Within DFT (r2SCAN), ordered Zr0.9375Ti0.0625O2 in P1 (spin-restricted) is found to have an enthalpy of formation of -3.71 eV atom⁻¹.
Within DFT (r2SCAN), MgHgZn2Se4 in I-42m is found to have an enthalpy of formation of -0.84 eV atom⁻¹.
Within HSE06+D3, TlBrF in P4/mbm is found to have an enthalpy of formation of -1.27 eV atom⁻¹.
Within r²SCAN+rVV10, UTaC2 in R-3m is found to have an enthalpy of formation of -0.61 eV atom⁻¹.
Within DFT (r2SCAN), HfW2 in I4/mmm is found to have an enthalpy of formation of 0.03 eV atom⁻¹.
As measured, LaFeO3 (Pnma) has a formation enthalpy of -1374 kJ/mol (298 K). Within hybrid DFT (HSE06), rhombohedral LaFeO3 in R-3c is found to have an enthalpy of formation of -2.73 eV atom⁻¹.
Within DFT (r2SCAN), SrGaN in P4/nmm is found to have an enthalpy of formation of -0.72 eV atom⁻¹.
FeSc8V7O32 in P1 was studied in DFT (r2SCAN), where its enthalpy of formation equals -2.99 eV atom⁻¹.
Measurements on BaAl4 (I4/mmm) find a formation enthalpy of -28 kcal/mol, or -0.243 eV/atom (298 K). Within DFT (r2SCAN), BaAl4 in I4/mmm is found to have an enthalpy of formation of -0.28 eV atom⁻¹.
zircon-type LuVO4 was studied in r²SCAN+rVV10, where its enthalpy of formation equals -3.29 eV atom⁻¹.
AlGeTe3 in R-3 was studied in r²SCAN+rVV10, where its enthalpy of formation equals -0.30 eV atom⁻¹.
Within DFT (r2SCAN), Ca2Pd4As3 in I-4m2 is found to have an enthalpy of formation of -0.86 eV atom⁻¹.
AgTa2Te4 in C2/m was studied in r²SCAN+rVV10, where its enthalpy of formation equals -0.32 eV atom⁻¹.
Ti6O2N in P-31m was studied in DFT (r2SCAN), where its enthalpy of formation equals -1.79 eV atom⁻¹.
Cu5FeO8 in F-43m was studied in r²SCAN+U+rVV10, where its enthalpy of formation equals -0.81 eV atom⁻¹.
Within r²SCAN+rVV10, MgCdZn2O4 in I-42m is found to have an enthalpy of formation of -1.83 eV atom⁻¹.